Computed values

DFT-LDA gives Ta3WC4 (space group P-1) (C2/m order with 42% unlike pairs) a V/N of 10.5 Å³ per atom.
When TiS2 (P-3m1) is measured, the Debye temperature is 234 K (calorimetric, from T^3 term below 7 K, low-temperature heat capacity). PBE+D3(BJ) gives cubic TiS2 (space group Fd-3m) a longitudinal acoustic velocity (polycrystalline average) of 5.487 km/s, a transverse wave speed c$_{T}$ in a polycrystalline solid of 3.178 km/s and a Θ$_{D}$ (elastic) of 397.5 K.
As measured, unstrained BeO (P63mc) has a volume of 6.90 Å³/atom (diffraction). PBE+D3 predicts that bromellite (BeO) (+2.4% biaxial strain parallel to (10$\bar{1}$0)) has a V/N of 7.2 Å³ per atom.
When Zr2Ni (I4/mcm) is measured, the volume is 18.32 Å³/atom (diffraction). DFT (PBE) gives C16 Zr$_{2}$Ni (space group I4/mcm) a V/N of 18.5 Å³ per atom.
As measured, SiO2 (quartz, P3121) at ambient pressure has a band gap of 9.0 eV (approximate). HSEsol gives low cristobalite (SiO$_{2}$) (pressure: 7.5 GPa) a calculated band gap E$_{g}$ of 7.59 eV.
MS2 gives K$_{4}$CdP$_{2}$ (space group R$\bar{3}$m) (-0.8% [11$\bar{2}$0] uniaxial strain) (remark: doubtful) a directional harmonic mean hole mass ⟨1/m$_{h}$*⟩⁻¹ of 2.429 m_e.
DFT (PBEsol) predicts that ordered RbGeBr$_{1.5}$I$_{1.5}$ (space group Cm) has a conduction-band effective mass of 0.10 m_e.
DFT (PBEsol) gives Sr2NiCoO6 (space group P4/mmm) an enthalpy of formation of -1.73 eV atom⁻¹.